Simulation summary

crystal, symmetry, functional, cell volume per atom [Å³ per atom], observed
Sc3Al3C2O5, P63/mmc, r²SCAN, 11.1, -
C41H35FeNP2, #1, r²SCAN+rVV10, 9.7, -
Ca2SnBi2 intermetallic, #194, r²SCAN+rVV10, 32.0, -
ScNi12 intermetallic, #139, r²SCAN, 11.5, -
Sc4Zn3Sn intermetallic, #166, r²SCAN, 19.4, -
La2Ni4IrSb3, P-4m2, r²SCAN, 19.3, -
NdPdSn intermetallic, #189, r²SCAN, 23.1, -
copper arsenide (CuAs2), #14, r²SCAN, 19.4, -
In2CoTeO8, #65, r²SCAN+U, 11.7, -
LaCrS3, Pnma, r²SCAN, 19.8, -
TaCoRu intermetallic, #194, r²SCAN, 13.6, -
Sr3NiGa2 intermetallic, #62, r²SCAN, 29.9, -
rubidium lead fluoride (Rb6PbF12), #148, r²SCAN, 22.5, -
NH4SbCl6, C2/c, r²SCAN+rVV10, 18.1, volume = 18.47 Å³/atom (diffraction)
Ti3V3Sn2 intermetallic, #155, r²SCAN, 16.9, -
barium cerium plutonium oxide (Ba3CePu2O9), #164, r²SCAN, 17.1, -
lanthanum nickel rhodium silicide (La2NiRh2Si3), #38, r²SCAN, 18.5, -
barium copper ruthenium oxide (Ba3Cu2RuO9), #12, r²SCAN+U, 13.1, -
Ni3Co2Se8, C2/m, r²SCAN, 17.7, -
C11H8Cl2N2OZn, C2/c, r²SCAN+rVV10, 11.5, -
NiIr2 intermetallic, #71, r²SCAN, 13.0, -
palladium platinum germanide (PdPtGe), #186, r²SCAN, 16.0, -
potassium platinum neptunium sulfide (KPtNpS3), #63, r²SCAN, 23.8, -
La3Pt3Ga8 intermetallic, #12, r²SCAN, 19.6, -